DFT results

According to DFT (r2SCAN), Mg$_{2}$HgCdZn$_{2}$As$_{4}$ [No. 110] has a mean atomic volume of 23.2 A^3/atom.
According to r2SCAN+U, V$_{2}$P$_{2}$O$_{7}$ [No. 14] has a mean atomic volume of 11.5 A^3/atom.
According to r2SCAN+U, FeMoO3 [R32] has a mean atomic volume of 11.1 A^3/atom.
At the DFT (r2SCAN) level, PbC$_{2}$NH$_{8}$I$_{2}$Br [No. 1] shows a mean atomic volume of 17.9 A^3/atom.
According to r2SCAN+D4, BC$_{20}$BrF$_{14}$ [No. 2] has a mean atomic volume of 12.8 A^3/atom. In experiments on it, the volume is 13.07 Å³/atom (173 K, diffraction).
At the DFT (r2SCAN) level, DyGaSn [Cmcm] shows a mean atomic volume of 23.9 A^3/atom.
According to DFT (PBEsol), Pb2SnTa4O13 [Cm] has a mean atomic volume of 14.7 A^3/atom.
According to r2SCAN+rVV10, Cs$_{2}$NaSn$_{3}$Sb$_{3}$ [No. 156] has a mean atomic volume of 37.6 A^3/atom.
At the DFT (PBEsol) level, B2 LuCu shows a mean atomic volume of 18.5 A^3/atom.
According to DFT (r2SCAN), HgSiSe$_{3}$ [No. 20] has a mean atomic volume of 27.8 A^3/atom.
According to DFT (r2SCAN), Ti$_{3}$TaFe$_{2}$NiIrAs$_{4}$ [No. 8] has a mean atomic volume of 15.4 A^3/atom.
At the r2SCAN+rVV10 level, CsRbMgHg$_{2}$Te$_{4}$ [No. 46] shows a mean atomic volume of 37.1 A^3/atom.